Simulation summary

With PBEsol, we obtain for RbKAuAs (Ama2) (at 1.5 GPa) (remark: doubtful) a mean electronic dielectric constant ε_∞ of 7.746 and a static refractive index n(0) averaged over directions of 2.783.
With r2SCAN, we obtain for CsNa2SbSe3S (Cm) a mean electronic dielectric constant ε_∞ of 3.974 and a static refractive index n(0) averaged over directions of 1.994.
With r2SCAN, we obtain for AlGa4Sb2As3 (Cm) (remark: doubtful) a mean electronic dielectric constant ε_∞ of 12.36 and a static refractive index n(0) averaged over directions of 3.516.
Calculations on Cd2Zn2S3Te (Amm2) (at 4 GPa) with r2SCAN (remark: doubtful) yield a mean electronic dielectric constant ε_∞ of 6.185 and a static refractive index n(0) averaged over directions of 2.487.
With r2SCAN, we obtain for Ca4BiSeSI (I-4m2) a mean electronic dielectric constant ε_∞ of 6.222 and a static refractive index n(0) averaged over directions of 2.494.
Calculations on Mg3Zn3SSe2Te3 (Pm) with PBEsol (remark: doubtful) yield a mean electronic dielectric constant ε_∞ of 6.591 and a static refractive index n(0) averaged over directions of 2.567.
With r2SCAN, we obtain for La2HfZrN2O4 (C2) a mean electronic dielectric constant ε_∞ of 5.907 and a static refractive index n(0) averaged over directions of 2.430.
Calculations on CaNbOsGa (F-43m) with PBEsol (remark: doubtful) yield a mean electronic dielectric constant ε_∞ of 32.51 and a static refractive index n(0) averaged over directions of 5.702.
Calculations on TlHF2 (R-3m) with PBEsol yield a mean electronic dielectric constant ε_∞ of 2.465, a static refractive index n(0) averaged over directions of 1.570 and an extraordinary minus ordinary refractive index of -0.032.
Calculations on Be2C3 (Pnnm) with AK13 yield a mean electronic dielectric constant ε_∞ of 6.694 and a static refractive index n(0) averaged over directions of 2.587.
Calculations on GeO2 (C2/m) with PBEsol yield a mean electronic dielectric constant ε_∞ of 4.215 and a static refractive index n(0) averaged over directions of 2.053. In experiments on GeO2 (P42/mnm), the electronic permittivity is 4.1 (in the basal plane). In experiments on GeO2 (amorphous), the refractive index is 1.607 (at 589 nm).
Calculations on Y2C3N6 (C2/m) with SG4 yield a mean electronic dielectric constant ε_∞ of 4.545 and a static refractive index n(0) averaged over directions of 2.132.
With r2SCAN, we obtain for InGaMo2O8 (P-3m1) a mean electronic dielectric constant ε_∞ of 3.589, a static refractive index n(0) averaged over directions of 1.895 and an extraordinary minus ordinary refractive index of -0.103.
Calculations on SnGeS4 (Pc) with PBEsol yield a mean electronic dielectric constant ε_∞ of 6.309 and a static refractive index n(0) averaged over directions of 2.512.
Calculations on Ba2Ag5BiS6 (C2/m) with PBEsol (remark: doubtful) yield a mean electronic dielectric constant ε_∞ of 9.189 and a static refractive index n(0) averaged over directions of 3.031.
With PBEsol, we obtain for CsYSnCl6 (P312) (-2.25% biaxial strain in the (0001) plane) a mean electronic dielectric constant ε_∞ of 2.930, a static refractive index n(0) averaged over directions of 1.712 and an extraordinary minus ordinary refractive index of -0.167.